First-principles data

crystal, space group, method, remark, result, measured
half-Heusler TiPtGe, -, r2SCAN+rVV10, -, "lattice thermal conductivity along the a axis at 300 K from the Boltzmann transport equation with r2SCAN 28.88 W/(m·K); component of the lattice thermal conductivity tensor along b at 300 K (DFT-r2SCAN, BTE) 28.88 W/(m·K); κL along c at 300 K (r2SCAN-BTE) 28.88 W/(m·K); MFP below which phonons contribute 50% of κ_lat at 300 K (r²SCAN, BTE) 181.9 nm; r2SCAN-BTE orientationally averaged lattice thermal conductivity at 300 K in the isotopically pure limit 29.84 W/(m·K); four-phonon contribution to the total scattering rate of heat-carrying phonons at 300 K (BTE, r2SCAN) 2.9 %", -
Ba2SnSe3F2, Pnma, r²SCAN, -, "lattice thermal conductivity along the a axis at 300 K from the Boltzmann transport equation with r2SCAN 1.99 W/(m·K); component of the lattice thermal conductivity tensor along b at 300 K (DFT-r2SCAN, BTE) 1.57 W/(m·K); κL along c at 300 K (r2SCAN-BTE) 1.37 W/(m·K); MFP below which phonons contribute 50% of κ_lat at 300 K (r²SCAN, BTE) 22.0 nm; r2SCAN-BTE orientationally averaged lattice thermal conductivity at 300 K in the isotopically pure limit 1.67 W/(m·K); four-phonon contribution to the total scattering rate of heat-carrying phonons at 300 K (BTE, r2SCAN) 6.4 %", -
Mg4ZnO5, C2/m, r²SCAN, -, "lattice thermal conductivity along the a axis at 300 K from the Boltzmann transport equation with r2SCAN 15.73 W/(m·K); component of the lattice thermal conductivity tensor along b at 300 K (DFT-r2SCAN, BTE) 21.17 W/(m·K); κL along c at 300 K (r2SCAN-BTE) 14.03 W/(m·K); MFP below which phonons contribute 50% of κ_lat at 300 K (r²SCAN, BTE) 52.4 nm; r2SCAN-BTE orientationally averaged lattice thermal conductivity at 300 K in the isotopically pure limit 16.89 W/(m·K); four-phonon contribution to the total scattering rate of heat-carrying phonons at 300 K (BTE, r2SCAN) 8.2 %", -
hexagonal CaAl2P2, P63/mmc, r²SCAN, -, "lattice thermal conductivity along the a axis at 300 K from the Boltzmann transport equation with r2SCAN 18.48 W/(m·K); component of the lattice thermal conductivity tensor along b at 300 K (DFT-r2SCAN, BTE) 18.48 W/(m·K); κL along c at 300 K (r2SCAN-BTE) 11.94 W/(m·K); MFP below which phonons contribute 50% of κ_lat at 300 K (r²SCAN, BTE) 38.4 nm; r2SCAN-BTE orientationally averaged lattice thermal conductivity at 300 K in the isotopically pure limit 16.59 W/(m·K); four-phonon contribution to the total scattering rate of heat-carrying phonons at 300 K (BTE, r2SCAN) 6.7 %", -
orthorhombic BaBiSe3, P212121, r²SCAN, -, "lattice thermal conductivity along the a axis at 300 K from the Boltzmann transport equation with r2SCAN 0.52 W/(m·K); component of the lattice thermal conductivity tensor along b at 300 K (DFT-r2SCAN, BTE) 0.37 W/(m·K); κL along c at 300 K (r2SCAN-BTE) 0.49 W/(m·K); MFP below which phonons contribute 50% of κ_lat at 300 K (r²SCAN, BTE) 15.6 nm; r2SCAN-BTE orientationally averaged lattice thermal conductivity at 300 K in the isotopically pure limit 0.46 W/(m·K); four-phonon contribution to the total scattering rate of heat-carrying phonons at 300 K (BTE, r2SCAN) 12.2 %", -
rhombohedral Sc3IrO6, R-3, r²SCAN, -, "lattice thermal conductivity along the a axis at 300 K from the Boltzmann transport equation with r2SCAN 11.64 W/(m·K); component of the lattice thermal conductivity tensor along b at 300 K (DFT-r2SCAN, BTE) 11.64 W/(m·K); κL along c at 300 K (r2SCAN-BTE) 11.46 W/(m·K); MFP below which phonons contribute 50% of κ_lat at 300 K (r²SCAN, BTE) 67.8 nm; r2SCAN-BTE orientationally averaged lattice thermal conductivity at 300 K in the isotopically pure limit 11.60 W/(m·K); four-phonon contribution to the total scattering rate of heat-carrying phonons at 300 K (BTE, r2SCAN) 2.4 %", -
orthorhombic Sr2SiO4, Imma, r²SCAN, -, "lattice thermal conductivity along the a axis at 300 K from the Boltzmann transport equation with r2SCAN 2.92 W/(m·K); component of the lattice thermal conductivity tensor along b at 300 K (DFT-r2SCAN, BTE) 2.14 W/(m·K); κL along c at 300 K (r2SCAN-BTE) 1.75 W/(m·K); MFP below which phonons contribute 50% of κ_lat at 300 K (r²SCAN, BTE) 7.6 nm; r2SCAN-BTE orientationally averaged lattice thermal conductivity at 300 K in the isotopically pure limit 2.28 W/(m·K); four-phonon contribution to the total scattering rate of heat-carrying phonons at 300 K (BTE, r2SCAN) 11.9 %", -
monoclinic Cu2CdSiTe2S2, C2, r²SCAN, -, "lattice thermal conductivity along the a axis at 300 K from the Boltzmann transport equation with r2SCAN 3.58 W/(m·K); component of the lattice thermal conductivity tensor along b at 300 K (DFT-r2SCAN, BTE) 3.89 W/(m·K); κL along c at 300 K (r2SCAN-BTE) 3.85 W/(m·K); MFP below which phonons contribute 50% of κ_lat at 300 K (r²SCAN, BTE) 133.7 nm; r2SCAN-BTE orientationally averaged lattice thermal conductivity at 300 K in the isotopically pure limit 3.78 W/(m·K); four-phonon contribution to the total scattering rate of heat-carrying phonons at 300 K (BTE, r2SCAN) 13.8 %", -
tetragonal Al2GeTe, I-42d, r2SCAN+rVV10, -, "lattice thermal conductivity along the a axis at 300 K from the Boltzmann transport equation with r2SCAN 23.39 W/(m·K); component of the lattice thermal conductivity tensor along b at 300 K (DFT-r2SCAN, BTE) 23.39 W/(m·K); κL along c at 300 K (r2SCAN-BTE) 21.50 W/(m·K); MFP below which phonons contribute 50% of κ_lat at 300 K (r²SCAN, BTE) 346.6 nm; r2SCAN-BTE orientationally averaged lattice thermal conductivity at 300 K in the isotopically pure limit 24.00 W/(m·K); four-phonon contribution to the total scattering rate of heat-carrying phonons at 300 K (BTE, r2SCAN) 9.4 %", -
Bi2In4Se9, P-3c1, r²SCAN, -, "lattice thermal conductivity along the a axis at 300 K from the Boltzmann transport equation with r2SCAN 0.87 W/(m·K); component of the lattice thermal conductivity tensor along b at 300 K (DFT-r2SCAN, BTE) 0.87 W/(m·K); κL along c at 300 K (r2SCAN-BTE) 1.09 W/(m·K); MFP below which phonons contribute 50% of κ_lat at 300 K (r²SCAN, BTE) 22.1 nm; r2SCAN-BTE orientationally averaged lattice thermal conductivity at 300 K in the isotopically pure limit 0.95 W/(m·K); four-phonon contribution to the total scattering rate of heat-carrying phonons at 300 K (BTE, r2SCAN) 8.7 %", -
Cd4BeS5, I-4, r²SCAN, -, "lattice thermal conductivity along the a axis at 300 K from the Boltzmann transport equation with r2SCAN 6.31 W/(m·K); component of the lattice thermal conductivity tensor along b at 300 K (DFT-r2SCAN, BTE) 6.31 W/(m·K); κL along c at 300 K (r2SCAN-BTE) 5.07 W/(m·K); MFP below which phonons contribute 50% of κ_lat at 300 K (r²SCAN, BTE) 209.4 nm; r2SCAN-BTE orientationally averaged lattice thermal conductivity at 300 K in the isotopically pure limit 6.03 W/(m·K); four-phonon contribution to the total scattering rate of heat-carrying phonons at 300 K (BTE, r2SCAN) 11.9 %", -
Cu2BeSnS4, I-42m, r²SCAN, -, "lattice thermal conductivity along the a axis at 300 K from the Boltzmann transport equation with r2SCAN 7.31 W/(m·K); component of the lattice thermal conductivity tensor along b at 300 K (DFT-r2SCAN, BTE) 7.31 W/(m·K); κL along c at 300 K (r2SCAN-BTE) 6.87 W/(m·K); MFP below which phonons contribute 50% of κ_lat at 300 K (r²SCAN, BTE) 128.6 nm; r2SCAN-BTE orientationally averaged lattice thermal conductivity at 300 K in the isotopically pure limit 7.25 W/(m·K); four-phonon contribution to the total scattering rate of heat-carrying phonons at 300 K (BTE, r2SCAN) 12.5 %", -
orthorhombic Ca2HfO4, Pbam, r²SCAN, -, "lattice thermal conductivity along the a axis at 300 K from the Boltzmann transport equation with r2SCAN 6.66 W/(m·K); component of the lattice thermal conductivity tensor along b at 300 K (DFT-r2SCAN, BTE) 6.10 W/(m·K); κL along c at 300 K (r2SCAN-BTE) 14.84 W/(m·K); MFP below which phonons contribute 50% of κ_lat at 300 K (r²SCAN, BTE) 25.8 nm; r2SCAN-BTE orientationally averaged lattice thermal conductivity at 300 K in the isotopically pure limit 9.28 W/(m·K); four-phonon contribution to the total scattering rate of heat-carrying phonons at 300 K (BTE, r2SCAN) 5.5 %", -
Cs2SnGe3O9, P63/m, r²SCAN, -, "lattice thermal conductivity along the a axis at 300 K from the Boltzmann transport equation with r2SCAN 1.65 W/(m·K); component of the lattice thermal conductivity tensor along b at 300 K (DFT-r2SCAN, BTE) 1.65 W/(m·K); κL along c at 300 K (r2SCAN-BTE) 2.36 W/(m·K); MFP below which phonons contribute 50% of κ_lat at 300 K (r²SCAN, BTE) 26.2 nm; r2SCAN-BTE orientationally averaged lattice thermal conductivity at 300 K in the isotopically pure limit 1.90 W/(m·K); four-phonon contribution to the total scattering rate of heat-carrying phonons at 300 K (BTE, r2SCAN) 18.0 %", -
hexagonal Ga4TeSe3, P63mc, r2SCAN+rVV10, -, "lattice thermal conductivity along the a axis at 300 K from the Boltzmann transport equation with r2SCAN 18.13 W/(m·K); component of the lattice thermal conductivity tensor along b at 300 K (DFT-r2SCAN, BTE) 18.13 W/(m·K); κL along c at 300 K (r2SCAN-BTE) 0.82 W/(m·K); MFP below which phonons contribute 50% of κ_lat at 300 K (r²SCAN, BTE) 109.9 nm; r2SCAN-BTE orientationally averaged lattice thermal conductivity at 300 K in the isotopically pure limit 12.94 W/(m·K); four-phonon contribution to the total scattering rate of heat-carrying phonons at 300 K (BTE, r2SCAN) 8.1 %", -
antiperovskite Ca3BiN, Pm-3m, r²SCAN, -, "lattice thermal conductivity along the a axis at 300 K from the Boltzmann transport equation with r2SCAN 5.11 W/(m·K); component of the lattice thermal conductivity tensor along b at 300 K (DFT-r2SCAN, BTE) 5.11 W/(m·K); κL along c at 300 K (r2SCAN-BTE) 5.11 W/(m·K); MFP below which phonons contribute 50% of κ_lat at 300 K (r²SCAN, BTE) 9.1 nm; r2SCAN-BTE orientationally averaged lattice thermal conductivity at 300 K in the isotopically pure limit 5.17 W/(m·K); four-phonon contribution to the total scattering rate of heat-carrying phonons at 300 K (BTE, r2SCAN) 8.0 %", -
γ-LiAlO2, -, r²SCAN, -, "lattice thermal conductivity along the a axis at 300 K from the Boltzmann transport equation with r2SCAN 17.20 W/(m·K); component of the lattice thermal conductivity tensor along b at 300 K (DFT-r2SCAN, BTE) 17.20 W/(m·K); κL along c at 300 K (r2SCAN-BTE) 21.59 W/(m·K); MFP below which phonons contribute 50% of κ_lat at 300 K (r²SCAN, BTE) 75.7 nm; r2SCAN-BTE orientationally averaged lattice thermal conductivity at 300 K in the isotopically pure limit 18.84 W/(m·K); four-phonon contribution to the total scattering rate of heat-carrying phonons at 300 K (BTE, r2SCAN) 4.8 %", "thermal conductivity 13.5 W/(m K) (300 K, experimental value quoted from Ortiz et al.)"
ZnBe3Te4, P-43m, r²SCAN, -, "lattice thermal conductivity along the a axis at 300 K from the Boltzmann transport equation with r2SCAN 24.37 W/(m·K); component of the lattice thermal conductivity tensor along b at 300 K (DFT-r2SCAN, BTE) 24.37 W/(m·K); κL along c at 300 K (r2SCAN-BTE) 24.37 W/(m·K); MFP below which phonons contribute 50% of κ_lat at 300 K (r²SCAN, BTE) 140.6 nm; r2SCAN-BTE orientationally averaged lattice thermal conductivity at 300 K in the isotopically pure limit 27.54 W/(m·K); four-phonon contribution to the total scattering rate of heat-carrying phonons at 300 K (BTE, r2SCAN) 7.8 %", -
monoclinic CdBiP, C2, r2SCAN+rVV10, without scattering by electrons, "lattice thermal conductivity along the a axis at 300 K from the Boltzmann transport equation with r2SCAN 1.91 W/(m·K); component of the lattice thermal conductivity tensor along b at 300 K (DFT-r2SCAN, BTE) 1.26 W/(m·K); κL along c at 300 K (r2SCAN-BTE) 2.05 W/(m·K); r2SCAN-BTE orientationally averaged lattice thermal conductivity at 300 K in the isotopically pure limit 1.66 W/(m·K); maximum directional lattice thermal conductivity at 300 K from the Boltzmann transport equation with r2SCAN 2.21 W/(m·K)", -
hexagonal Y3CuSnSe7, P63, r2SCAN+rVV10, -, "lattice thermal conductivity along the a axis at 300 K from the Boltzmann transport equation with r2SCAN 0.86 W/(m·K); component of the lattice thermal conductivity tensor along b at 300 K (DFT-r2SCAN, BTE) 0.86 W/(m·K); κL along c at 300 K (r2SCAN-BTE) 0.91 W/(m·K); MFP below which phonons contribute 50% of κ_lat at 300 K (r²SCAN, BTE) 14.8 nm; r2SCAN-BTE orientationally averaged lattice thermal conductivity at 300 K in the isotopically pure limit 0.88 W/(m·K); four-phonon contribution to the total scattering rate of heat-carrying phonons at 300 K (BTE, r2SCAN) 10.4 %", -
tetragonal Zn2GeS4, I-42m, r²SCAN, -, "lattice thermal conductivity along the a axis at 300 K from the Boltzmann transport equation with r2SCAN 10.37 W/(m·K); component of the lattice thermal conductivity tensor along b at 300 K (DFT-r2SCAN, BTE) 10.37 W/(m·K); κL along c at 300 K (r2SCAN-BTE) 16.82 W/(m·K); MFP below which phonons contribute 50% of κ_lat at 300 K (r²SCAN, BTE) 154.0 nm; r2SCAN-BTE orientationally averaged lattice thermal conductivity at 300 K in the isotopically pure limit 13.10 W/(m·K); four-phonon contribution to the total scattering rate of heat-carrying phonons at 300 K (BTE, r2SCAN) 9.9 %", -
rhombohedral BiScO3, R3c, r²SCAN, -, "lattice thermal conductivity along the a axis at 300 K from the Boltzmann transport equation with r2SCAN 3.35 W/(m·K); component of the lattice thermal conductivity tensor along b at 300 K (DFT-r2SCAN, BTE) 3.35 W/(m·K); κL along c at 300 K (r2SCAN-BTE) 3.48 W/(m·K); MFP below which phonons contribute 50% of κ_lat at 300 K (r²SCAN, BTE) 37.3 nm; r2SCAN-BTE orientationally averaged lattice thermal conductivity at 300 K in the isotopically pure limit 3.39 W/(m·K); four-phonon contribution to the total scattering rate of heat-carrying phonons at 300 K (BTE, r2SCAN) 17.4 %", -
cubic BaF2, Fm-3m, r²SCAN, -, "lattice thermal conductivity along the a axis at 300 K from the Boltzmann transport equation with r2SCAN 7.97 W/(m·K); component of the lattice thermal conductivity tensor along b at 300 K (DFT-r2SCAN, BTE) 7.97 W/(m·K); κL along c at 300 K (r2SCAN-BTE) 7.97 W/(m·K); MFP below which phonons contribute 50% of κ_lat at 300 K (r²SCAN, BTE) 49.4 nm; r2SCAN-BTE orientationally averaged lattice thermal conductivity at 300 K in the isotopically pure limit 7.99 W/(m·K); four-phonon contribution to the total scattering rate of heat-carrying phonons at 300 K (BTE, r2SCAN) 8.6 %", "thermal conductivity 10.9 W/(m K) (single crystal, 305 K), thermal conductivity 11.7 W/(m K) (cubic, 286 K)"
orthorhombic InS, Pnnm, r2SCAN+rVV10, -, "lattice thermal conductivity along the a axis at 300 K from the Boltzmann transport equation with r2SCAN 3.58 W/(m·K); component of the lattice thermal conductivity tensor along b at 300 K (DFT-r2SCAN, BTE) 5.83 W/(m·K); κL along c at 300 K (r2SCAN-BTE) 8.44 W/(m·K); MFP below which phonons contribute 50% of κ_lat at 300 K (r²SCAN, BTE) 90.6 nm; r2SCAN-BTE orientationally averaged lattice thermal conductivity at 300 K in the isotopically pure limit 5.96 W/(m·K); four-phonon contribution to the total scattering rate of heat-carrying phonons at 300 K (BTE, r2SCAN) 6.1 %", -